Crystal  Space group  Case  experimental value  Functional  Remark  Result
HgCd2S2Se  #156  -  -  Stillinger-Weber (force field)  -  mean atomic volume 25.9 A^3/atom
FePtPdNi  #160  -  -  EAM (force field)  -  K_0 177 GPa
RuCo2NiSi8  #10  (001) plane strained biaxially by +1%  -  DFT (PBEsol)  doubtful: the average over energy may be far from the value at the Fermi level itself, and can even change the other way  near-Fermi-level density of states (DOS, window half-width ≈ 0.4 eV) 0.344 states/eV per atom
CdZnSeTe  R3m  -  -  DFT (PBEsol)  -  softest optical mode frequency at q = 0 (negative if unstable) 37.97 1/cm
MgZnO2  #156  -1% [0001] uniaxial strain  -  DFT (PBEsol)  -  mean lateral strain ε_lat 0.322 %
MgSiN2  R3m  -1.5% biaxial strain in the (0001) plane  -  rSCAN  -  mean atomic volume 10.5 A^3/atom
Ni2Cu3Al3  #99  -  -  DFT (PBEsol)  -  mean atomic volume 12.2 A^3/atom
CSi5  #12  -  -  DFT (PBEsol)  -  mean atomic volume 16.4 A^3/atom
Ga3AlN3P  #156  (0001) plane strained biaxially by -0.75%  -  DFT (PBE)  -  near-Fermi-level density of states (DOS, window half-width ≈ 0.2 eV) 0.061 states/eV per atom; E_strain 1.368 meV/atom; average in-plane stress (σ_xx + σ_yy)/2 (tensile > 0) -2.110 GPa
SrMnO3  I4/mcm  on the lattice of CaMnO3  unstrained SrMnO3 (cubic perovskite, Pm-3m): ordered moment = 2.6 μB (for Mn)  RPBE  -  largest single-site spin moment (m_max) 2.383 μ_B
Ru2AsTe  Pmm2  -  -  DFT (PBEsol)  doubtful: it includes the strain energy of another functional's geometry  formation energy 0.10 eV atom⁻¹
MoNbSe4  #187  (0001) plane strained biaxially by +0.8%  -  PBE+D3(BJ)  -  mean atomic volume 20.7 A^3/atom
Ga3AlO6  #8  (100) plane strained biaxially by -2.4%  Al0.5Ga1.5O3 (alloy, monoclinic beta, C2/m): band gap = 5.15 eV (film, XPS energy loss onset)  HSE06@PBE  -  theoretical minimum direct band gap 4.417 eV
LaLuO3  P3m1  on the lattice of YLuO3  unstrained LaLuO3 (perovskite, Pnma): optical gap = 5.6 eV  revPBE  -  theoretical minimum direct band gap 4.395 eV
LuF3  #165  +3.6% strain along [0001], no Poisson relaxation  -  MACE-MPA-0 (machine-learned potential)  -  E_strain 9.437 meV/atom; uniaxial normal stress (compression negative) 6.953 GPa
NbPt2SeTe5  #156  -  -  r2SCAN meta-GGA  doubtful: it includes the strain energy of another functional's geometry  formation energy -0.46 eV atom⁻¹
ZnSiO3  #155  (0001) plane strained biaxially by -1%  -  DFT (PBEsol)  -  out-of-plane strain ε_⊥ for the (0001) orientation 0.572 %
SrPbRu2O6  #121  (110) plane strained biaxially by -1%  -  optB88-vdW  -  near-Fermi-level density of states (DOS, window half-width ≈ 0.2 eV) 0.628 states/eV per atom; electron spin polarization in an energy window around E_F -21.66 %; largest single-site spin moment (m_max) 0.847 μ_B
Mg3HgO4  #65  -  -  DFT-LDA  doubtful  m_h* (harmonic average over directions) 1.124 m_0
MgTi2S2Se2  #12  -  -  revPBE  -  D(E_F) 0.629 states/eV per atom
Sc3Al2N5  C2/m  +3% biaxial strain in the (100) plane  -  r2SCAN meta-GGA  -  m_e* 0.39 m_0
Zr3Ag4Ge2  #189  -  -  DFT-LDA  -  near-Fermi-level density of states (DOS, window half-width ≈ 0.2 eV) 0.420 states/eV per atom
L10 CoPt  -  -  a = 2.691, c = 3.684 Å (diffraction); CoPt (phase not stated): density = 15.7 g/cm³ (X-ray density)  DFT (PBEsol)  -  crystallographic density D_x 16.33 g/cm^3; mean nearest-neighbour distance 2.623 angstrom; lattice parameter along the a axis 2.656 angstrom; unit cell dimension c 3.662 angstrom; minimum distance from Pt to any other atom 2.623 angstrom
Al3InN4  Pm-3m  -3% uniaxial strain along [110]  -  DFT-LDA  doubtful  m_h* (harmonic average over directions) 0.407 m_0
NiCoIn  #194  -  -  r2SCAN meta-GGA  -  net magnetization 0.58 μ_B/atom
Hg3Zn3S5Te  P3m1  -  -  Stillinger-Weber (force field)  -  VRH shear modulus G 29.29 GPa; E_VRH 79.07 GPa; stiffness matrix element C11 139.4 GPa; stiffness matrix element C12 72.64 GPa; stiffness matrix element C13 61.55 GPa; stiffness matrix element C33 123.7 GPa
CsCl-type VFe  -  -  saturation moment per atom = 0.41 μB (saturation magnetisation)  PW91  -  net magnetization 0.38 μ_B/atom
In2Ag3Sn2  C2/m  +2.25% shear strain between [100] and [010]  -  PW91  -  near-Fermi-level density of states (DOS, window half-width ≈ 0.2 eV) 0.344 states/eV per atom; E_strain 0.077 meV/atom; stress in shear 0.124 GPa
InGaAl2N4  #111  biaxially strained by +4.5% in the (100) plane, cell otherwise fixed  -  DFT-LDA  -  m_h* (harmonic average over directions) 0.410 m_0; E_strain 54.48 meV/atom; average in-plane stress (σ_xx + σ_yy)/2 (tensile > 0) 15.50 GPa
Hf3Sn3N8  #166  -  -  DFT (PBEsol)  -  theoretical band gap 1.87 eV
Si3C  P-4m2  +2.4% biaxial strain in the (001) plane  -  DFT-LDA  -  near-Fermi-level density of states (DOS, window half-width ≈ 0.2 eV) 0.097 states/eV per atom; average in-plane stress (σ_xx + σ_yy)/2 (tensile > 0) 5.045 GPa
CdHgBr4  #115  -  -  r2SCAN+D3(BJ)  doubtful: it includes the strain energy of another functional's geometry  formation energy -0.95 eV atom⁻¹